Compound & Space group & System & Theory & Remark & Highest optical phonon frequency at Γ [1/cm] & observed \\
\hline
GdVO4 & P4/nbm & - & PBEsol & without LO-TO splitting & 800 & GdVO4 (I41/a): highest zone-centre phonon = 830 cm⁻¹ (Raman) \\
Sc6PtAl2 & P-62m & on the lattice of Hf6PtAl2 & PBEsol & without LO-TO splitting & 288 & - \\